Simulation summary

| crystal | symmetry | system | experiment | functional | remark | result |
|---|---|---|---|---|---|---|
| Ca$_{4}$RhAu$_{3}$ | R$\bar{3}$m | neutral missing Au atom (8-fold site), periodic cell with 32 atoms | - | r2SCAN | - | D(E) averaged from about 0.4 eV below to about 0.4 eV above E$_{F}$ 0.459 states/eV per atom |
| BN | F-43m | Pd substituting for B, 1 in 27 | undoped BN (cubic, F-43m): band gap 6.4 eV | r2SCANh | doubtful: the moment doesn't fit the electron count, so bands are partly filled on this k-mesh | calculated widest gap in the density of states around E$_{F}$ 2.443 eV; calculated electronic gap between occupied and empty levels 0.000 eV; total spin magnetic moment of the cell 1.25 Bohr magnetons; maximum local spin moment 0.564 Bohr magnetons |
| MgSc$_{4}$C$_{2}$S | P$\bar{6}$m2 | - | - | r2SCAN | - | mean atomic volume 17.6 Å3/atom |
| Cd4HgZn3Se8 | P3m1 | Sb substituting for Se (site 4 of 8), 1 in 24 | - | r2SCAN | - | ΔE$_{sub}$ 2.61 eV |
| Li$_{4}$CuNBr$_{2}$ (100) surface | Immm | film thickness 3.6 Å | - | WC | doubtful: it includes the strain energy of another functional's geometry | specific surface energy 0.77 J m-2 |
| zircon-type ScVO4 | I41/amd | As substituting for V, 1 in 8 | undoped ScVO4 (I41/amd): optical gap 3.49 eV (77 K, lowest band of the luminescence excitation spectrum) | HSE03 | - | calculated widest gap in the density of states around E$_{F}$ 4.145 eV; calculated electronic gap between occupied and empty levels 4.145 eV |
| Mg$_{2}$Tl | P$\bar{6}$2m | - | - | HSEsol | - | D(E) averaged from about 0.2 eV below to about 0.2 eV above E$_{F}$ 0.317 states/eV per atom |
| Cs2YbCl4 | I4/mmm | (100) surface, 10.6 Å film | - | HSE06 | - | specific surface energy 0.16 J m-2 |